Calculated properties

Sb2O3 [P21/c], (010) biaxial strain, ε_∥ = -3.6%, ε_⊥ = 0; HSE06+D3(BJ) (remark: without LO-TO splitting); highest Γ-point phonon frequency 694 cm-1 [experiment: unstrained Sb2O3 (Pccn): highest zone-centre phonon 683 cm⁻¹ (by Raman scattering)]
CdFe2SiP [I4mm]; HSE06; frequency of the lowest Γ-point optical mode (negative values denote imaginary frequencies) 117.7 cm-1